Compound & Space group & System & Functional & Remark & Result & measured \\
\hline
B1 cadmium(II) oxide & - & - & r2SCAN+rVV10 & - & onset of strong absorption (10 per μm) 2.323 eV; reflectance at 589 nm 19.64 %; refractive index at 589 nm 2.525; extinction coefficient at 589 nm 0.378; refractive index at 193 nm 1.960; extinction coefficient at 193 nm 0.670 & refractive index = 2.49 (at 671 nm, lithium light) \\
Y2ScGaN4 & I-4m2 & - & GGA-PBEsol & - & onset of strong absorption (10 per μm) 1.569 eV; reflectance at 589 nm 33.90 %; refractive index at 589 nm 3.594; extinction coefficient at 589 nm 0.801; refractive index at 193 nm 2.405; extinction coefficient at 193 nm 1.527 & - \\
8H-silicon carbide & P6_3mc & - & TM & - & onset of strong absorption (10 per μm) 4.506 eV; reflectance at 589 nm 22.54 %; refractive index at 589 nm 2.807; extinction coefficient at 589 nm 0.000; refractive index at 193 nm 3.751; extinction coefficient at 193 nm 1.879 & SiC (phase not stated): refractive index = 2.654 \\
Mg2SnSiN4 & I-42m & ε = +1% along [001], all other strain components zero & r²SCAN & - & onset of strong absorption (10 per μm) 3.819 eV; reflectance at 589 nm 16.51 %; refractive index at 589 nm 2.369; extinction coefficient at 589 nm 0.001; refractive index at 193 nm 2.255; extinction coefficient at 193 nm 1.015 & - \\
Zr2N2Te & Immm & (001)-plane biaxial strain: +1% & r²SCAN & - & onset of strong absorption (10 per μm) 2.541 eV; reflectance at 589 nm 31.74 %; refractive index at 589 nm 3.578; extinction coefficient at 589 nm 0.080; refractive index at 193 nm 2.096; extinction coefficient at 193 nm 1.405 & - \\
AgCNSe & Pnnm & - & DD-r2SCANH & - & onset of strong absorption (10 per μm) 4.596 eV; reflectance at 589 nm 10.52 %; refractive index at 589 nm 1.960; extinction coefficient at 589 nm 0.000; refractive index at 193 nm 2.554; extinction coefficient at 193 nm 1.199 & - \\
Ga3AlSe3S & P3m1 & under 4.5 GPa & TPSSh & - & onset of strong absorption (10 per μm) 3.440 eV; reflectance at 589 nm 23.85 %; refractive index at 589 nm 2.909; extinction coefficient at 589 nm 0.001; refractive index at 193 nm 2.407; extinction coefficient at 193 nm 2.515 & - \\
BaCaAl2O5 & Cm & - & GGA-PBEsol & - & onset of strong absorption (10 per μm) 4.252 eV; reflectance at 589 nm 11.90 %; refractive index at 589 nm 2.053; extinction coefficient at 589 nm 0.000; refractive index at 193 nm 2.528; extinction coefficient at 193 nm 0.583 & - \\
InSnO3 & P-31m & - & HSE & - & onset of strong absorption (10 per μm) 3.718 eV; reflectance at 589 nm 11.81 %; refractive index at 589 nm 2.047; extinction coefficient at 589 nm 0.000; refractive index at 193 nm 1.742; extinction coefficient at 193 nm 0.835 & - \\
ZrTiPd2Si2 & R3m & (11-20)-plane biaxial strain: +2.4% & HSE & - & onset of strong absorption (10 per μm) 1.899 eV; reflectance at 589 nm 50.41 %; refractive index at 589 nm 5.575; extinction coefficient at 589 nm 1.318; refractive index at 193 nm 2.073; extinction coefficient at 193 nm 2.196 & - \\
HfZrMo4O16 & C2 & - & HSE & - & onset of strong absorption (10 per μm) 4.711 eV; reflectance at 589 nm 14.69 %; refractive index at 589 nm 2.243; extinction coefficient at 589 nm 0.000; refractive index at 193 nm 2.373; extinction coefficient at 193 nm 1.520 & - \\
SiSe2 (silicon diselenide) & Ibam & - & HSE06+D3 & - & onset of strong absorption (10 per μm) 4.256 eV; reflectance at 589 nm 14.43 %; refractive index at 589 nm 2.225; extinction coefficient at 589 nm 0.000; refractive index at 193 nm 2.603; extinction coefficient at 193 nm 1.142 & - \\
YLuTa2N4O2 & Fmm2 & lattice parameters set to LaLuTa2N4O2 values & HSE & - & onset of strong absorption (10 per μm) 2.541 eV; reflectance at 589 nm 29.07 %; refractive index at 589 nm 3.340; extinction coefficient at 589 nm 0.040; refractive index at 193 nm 2.124; extinction coefficient at 193 nm 1.559 & - \\
HfZrI4Cl2 & C2 & (001)-plane biaxial strain: +1% & r2SCAN+D3(BJ) & doubtful & onset of strong absorption (10 per μm) 0.566 eV & - \\
Rb2Ag2ZrSe4 & C222 & - & HSE & - & onset of strong absorption (10 per μm) 3.549 eV; reflectance at 589 nm 15.94 %; refractive index at 589 nm 2.329; extinction coefficient at 589 nm 0.000; refractive index at 193 nm 1.862; extinction coefficient at 193 nm 1.202 & - \\
Mg2Ti2Ir2InAl & P-4m2 & (001)-plane biaxial strain: +1% & HSE & - & onset of strong absorption (10 per μm) 1.946 eV; reflectance at 589 nm 50.23 %; refractive index at 589 nm 5.674; extinction coefficient at 589 nm 1.029; refractive index at 193 nm 1.919; extinction coefficient at 193 nm 2.790 & - \\